With LDA, we obtain for PdInPb (Ima2) an average volume per atom of 21 A^3/atom. Calculations on Fe substituting for Ni in Sc2MnNi2 (C2/m) (1 in 12) with r²SCAN yield an average DOS within approximately ±0.4 eV of the Fermi level of 0.722 states/eV per atom, a degree of spin polarisation around E_F of -2.14 %, a total spin magnetic moment of the cell of 1.509 μB and a maximum local spin moment of 3.833 μB. With AM05, we obtain for a (001) slab of Sc4TiO4Se4 (C2/m) (16.2 Å film) (remark: doubtful: it includes the strain energy of another functional's geometry) a γ_surf of 0.8 J/m^2. With HSE, we obtain for Hf4SiC2 (P21/m) an average DOS within approximately ±0.4 eV of the Fermi level of 0.297 states/eV per atom. Calculations on Rh2In2Sn (P4/mbm) with r²SCAN yield an a-axis length of 7.030 Å and a c-axis lattice parameter of 3.778 Å. Calculations on a (100) slab of Hf5N4 (I4/m) (7.1 Å film) with BLYP yield a workfunction of 2.0 eV. Calculations on a (100) slab of MoIr2Co (I4/mmm) (3.8 Å film) with r²SCAN+rVV10 (remark: doubtful) yield a degree of spin polarisation around E_F of 18.35 %. With vdW-DF-C09, we obtain for substitutional nitrogen on the oxygen site (next to 3 Ge) in TiGeO4 (Pmmm) (12.5% N) a computed maximum bandgap in the neighbourhood of the Fermi energy of 0.661 eV and a computed energy of the lowest unoccupied state relative to the highest occupied state of 0.661 eV. Calculations on substitutional tellurium on the phosphorus site in TiNi4P2 (P42/mnm) (1 in 8) with r²SCAN+rVV10 yield a ΔE_sub of 2.6 eV. Calculations on Cr5WOs2S8 (P1) with TASK yield an average DOS within approximately ±0.4 eV of the Fermi level of 0.435 states/eV per atom. With GGA-PBEsol, we obtain for Ga2CrAlO6 (R3) a Poisson's ratio (Hill) of 0.289, a longitudinal acoustic velocity (polycrystalline average) of 8.248 km/s, a shear sound speed (polycrystalline) of 4.490 km/s and a Debye characteristic temperature from elastic data of 706.6 K. Calculations on substitutional gallium on the tin site (next to 2 Si and 2 Sn) in Sn2GeSi11 (P1) (1 in 4) with HSE yield an average DOS within approximately ±0.4 eV of the Fermi level of 0.028 states/eV per atom. With LDA, we obtain for substitutional sulfur on the nitrogen site in MAX-phase Zr2InN (1 in 8) (remark: doubtful: it includes the strain energy of another functional's geometry) a ΔE_sub of 1.8 eV. With r²SCAN+D3(BJ), we obtain for substitutional antimony on the sulfur site in Ga4TeSe2S (P3m1) (1 in 4) (remark: doubtful) a ΔE_sub of 1.9 eV. With HSE, we obtain for CrSbS3 (Pnma) an a-axis length of 8.874 Å, a lattice constant b of 3.633 Å, a c-axis lattice parameter of 12.97 Å, a density ρ of 4.289 g cm⁻³, a mean nearest-neighbour (NN) spacing of 2.434 Å and a separation of the closest pair of atoms of 2.374 Å. Experimentally, CrSbS3 (Pnma) has a = 8.665, b = 3.619, c = 12.872 Å (diffraction, on the paper's own axes). With r²SCAN, we obtain for a neutral silicon antisite on the nickel site in TaNiSi (Pnma) (24-atom cell) an average DOS within approximately ±0.4 eV of the Fermi level of 0.405 states/eV per atom.